{"compound": "trigonal BaBiAsO6", "space_group": "P312, trigonal", "method": "MACE-MPA-0 (machine-learned potential)", "Hill-averaged shear modulus G_H [GPa]": 33.27, "VRH-averaged elastic modulus E [GPa]": 87.76, "elastic stiffness coefficient c11 [GPa]": 177.6, "elastic stiffness coefficient c12 [GPa]": 94.57, "elastic stiffness coefficient c13 [GPa]": 38.07, "elastic stiffness coefficient c33 [GPa]": 93.77}
{"compound": "monoclinic Pb4P2IBr", "space_group": "P2/m, monoclinic", "method": "PBEsol+SOC", "Hill-averaged shear modulus G_H [GPa]": 20.10, "VRH-averaged elastic modulus E [GPa]": 52.14, "ν (Hill average)": 0.297, "aggregate compressional wave velocity V_P [km s⁻¹]": 2.992, "v_t (polycrystal) [km s⁻¹]": 1.608, "Θ_D (elastic) [K]": 173.4}
{"compound": "monoclinic BaSr3Ca2O6", "space_group": "C2/m, monoclinic", "method": "SevenNet-l3i5+D3(BJ) (machine-learned potential)", "Hill-averaged shear modulus G_H [GPa]": 54.76, "VRH-averaged elastic modulus E [GPa]": 135.8, "ω_max(Γ) of the simulation cell [cm^-1]": 409.8, "ν (Hill average)": 0.240, "aggregate compressional wave velocity V_P [km s⁻¹]": 5.810, "v_t (polycrystal) [km s⁻¹]": 3.400}
{"compound": "orthorhombic Ag2HgSnSe2Te2", "space_group": "Fmm2, orthorhombic", "method": "PET-OMat-S (machine-learned potential)", "Hill-averaged shear modulus G_H [GPa]": 13.05, "VRH-averaged elastic modulus E [GPa]": 35.18, "ν (Hill average)": 0.348, "aggregate compressional wave velocity V_P [km s⁻¹]": 3.019, "v_t (polycrystal) [km s⁻¹]": 1.457, "Θ_D (elastic) [K]": 153.5}
{"compound": "monoclinic Cd4Hg2S3Se3", "space_group": "Cm, monoclinic", "method": "PET-OMAD-S (machine-learned potential)", "Hill-averaged shear modulus G_H [GPa]": 14.84, "VRH-averaged elastic modulus E [GPa]": 40.81, "ω_max(Γ) of the simulation cell [cm^-1]": 281.9, "ν (Hill average)": 0.375, "aggregate compressional wave velocity V_P [km s⁻¹]": 3.466, "v_t (polycrystal) [km s⁻¹]": 1.552}
{"compound": "rhombohedral MgCdO2", "space_group": "R3m, rhombohedral", "method": "PET-OMat-S (machine-learned potential)", "Hill-averaged shear modulus G_H [GPa]": 32.21, "VRH-averaged elastic modulus E [GPa]": 87.09, "elastic stiffness coefficient c11 [GPa]": 142.2, "elastic stiffness coefficient c12 [GPa]": 67.21, "elastic stiffness coefficient c13 [GPa]": 69.04, "elastic stiffness coefficient c33 [GPa]": 196.7}
{"compound": "monoclinic In5GaAlAsSb6", "space_group": "Cm, monoclinic", "method": "PET-MAD-S 1.6 (machine-learned potential)", "Hill-averaged shear modulus G_H [GPa]": 23.20, "VRH-averaged elastic modulus E [GPa]": 59.58, "ω_max(Γ) of the simulation cell [cm^-1]": 310.3, "mixing enthalpy with respect to Imm2 Ga6AlAsSb6 and Imm2 In6AlAsSb6 [meV/atom]": 3.884, "ν (Hill average)": 0.284, "empirically predicted hardness H_V [GPa]": 3.503}
{"compound": "monoclinic In2Si2O7", "space_group": "C2/m, monoclinic", "method": "DFT (r2SCAN)", "Hill-averaged shear modulus G_H [GPa]": 69.45, "VRH-averaged elastic modulus E [GPa]": 183.6, "ν (Hill average)": 0.322, "aggregate compressional wave velocity V_P [km s⁻¹]": 7.274, "v_t (polycrystal) [km s⁻¹]": 3.731, "Θ_D (elastic) [K]": 542.9}
{"compound": "Os", "space_group": "P63/mmc", "method": "DFT (r2SCAN)", "Hill-averaged shear modulus G_H [GPa]": 272.8, "VRH-averaged elastic modulus E [GPa]": 677.5, "elastic stiffness coefficient c11 [GPa]": 774.2, "elastic stiffness coefficient c12 [GPa]": 263.2, "elastic stiffness coefficient c13 [GPa]": 244.1, "elastic stiffness coefficient c33 [GPa]": 890.0, "lab value": "shear modulus = 275.2 GPa (single crystal, Hill average of measured single-crystal constants), Young's modulus = 675.2 GPa (single crystal, Hill average of measured single-crystal constants), C11 = 749.5 GPa (single crystal, 300 K), C12 = 229.9 GPa (single crystal, 300 K), C13 = 217.8 GPa (single crystal, 300 K), C33 = 819.9 GPa (single crystal, 300 K)"}
{"compound": "monoclinic Cu2HgSnSe3Te", "space_group": "Cm, monoclinic", "method": "PET-OMAD-S (machine-learned potential)", "Hill-averaged shear modulus G_H [GPa]": 18.50, "VRH-averaged elastic modulus E [GPa]": 50.05, "ν (Hill average)": 0.352, "aggregate compressional wave velocity V_P [km s⁻¹]": 3.501, "v_t (polycrystal) [km s⁻¹]": 1.671, "Θ_D (elastic) [K]": 190.3}
{"compound": "cubic LuZr3N4", "space_group": "Pm-3m, cubic", "method": "MACE-MPA-0 (machine-learned potential)", "Hill-averaged shear modulus G_H [GPa]": 153.0, "VRH-averaged elastic modulus E [GPa]": 380.4, "elastic stiffness coefficient c11 [GPa]": 503.4, "elastic stiffness coefficient c12 [GPa]": 119.1, "elastic stiffness coefficient c44 [GPa]": 131.2, "ν (Hill average)": 0.243}
{"compound": "orthorhombic InAl3Sb2As2", "space_group": "Amm2, orthorhombic", "method": "DFT-PBEsol", "Hill-averaged shear modulus G_H [GPa]": 30.09, "VRH-averaged elastic modulus E [GPa]": 76.93, "ν (Hill average)": 0.278, "empirically predicted hardness H_V [GPa]": 4.543, "aggregate compressional wave velocity V_P [km s⁻¹]": 4.662}
{"compound": "orthorhombic BaMg2S3", "space_group": "Immm, orthorhombic", "method": "PET-OMat-S (machine-learned potential)", "Hill-averaged shear modulus G_H [GPa]": 29.79, "VRH-averaged elastic modulus E [GPa]": 75.31, "ν (Hill average)": 0.264, "aggregate compressional wave velocity V_P [km s⁻¹]": 5.293, "v_t (polycrystal) [km s⁻¹]": 2.997, "Θ_D (elastic) [K]": 346.2}
{"compound": "rhombohedral ZrTeHCl", "space_group": "R3m, rhombohedral", "method": "SevenNet-0+D3(BJ) (machine-learned potential)", "Hill-averaged shear modulus G_H [GPa]": 13.32, "VRH-averaged elastic modulus E [GPa]": 35.54, "elastic stiffness coefficient c11 [GPa]": 69.49, "elastic stiffness coefficient c12 [GPa]": 28.63, "elastic stiffness coefficient c13 [GPa]": 20.20, "elastic stiffness coefficient c33 [GPa]": 50.00}
{"compound": "tetragonal WCoAl5", "space_group": "P4/mmm, tetragonal", "method": "PET-OMat-S (machine-learned potential)", "Hill-averaged shear modulus G_H [GPa]": 65.59, "VRH-averaged elastic modulus E [GPa]": 169.5, "elastic stiffness coefficient c11 [GPa]": 199.4, "elastic stiffness coefficient c12 [GPa]": 97.69, "elastic stiffness coefficient c13 [GPa]": 99.06, "elastic stiffness coefficient c33 [GPa]": 236.9}
{"compound": "cubic LiMgHgBi", "space_group": "F-43m, cubic", "method": "PET-OMat-S (machine-learned potential)", "Hill-averaged shear modulus G_H [GPa]": 12.84, "VRH-averaged elastic modulus E [GPa]": 34.82, "elastic stiffness coefficient c11 [GPa]": 70.17, "elastic stiffness coefficient c12 [GPa]": 25.32, "elastic stiffness coefficient c44 [GPa]": 8.68, "ν (Hill average)": 0.356}